First-principles data

Crystal	Space group	Method	K0 [GPa]	experimental value
Ba3Ga3Ge2NbO14	P321	DFT (PBEsol)	92	-
CsDyCdSe3	Cmcm	r2SCAN meta-GGA	25	-
TiWBC	Cmcm	r2SCAN meta-GGA	297	-
W3Sb2O12	R32	r2SCAN+U+rVV10	48	-
LiNdCl4	I4_1/a	r2SCAN+rVV10	43	-
PtGe2O6	P2_1/c	r2SCAN meta-GGA	244	-
layered LiTiO2	R-3m	r2SCAN meta-GGA	131	-
Cs3RbRa4Bi4Te4O24	P-42m	r2SCAN meta-GGA	102	-
TlAgCd2S4	P222_1	r2SCAN+rVV10	60	-
Te3S2O15	P-1	r2SCAN+D4	45	-
ordered Zr0.75Ti0.25N	R-3m	r2SCAN meta-GGA	266	-
RuB2	R-3m	r2SCAN meta-GGA	303	RuB2 (Pmmn): bulk modulus = 281 GPa (X-ray diffraction under pressure)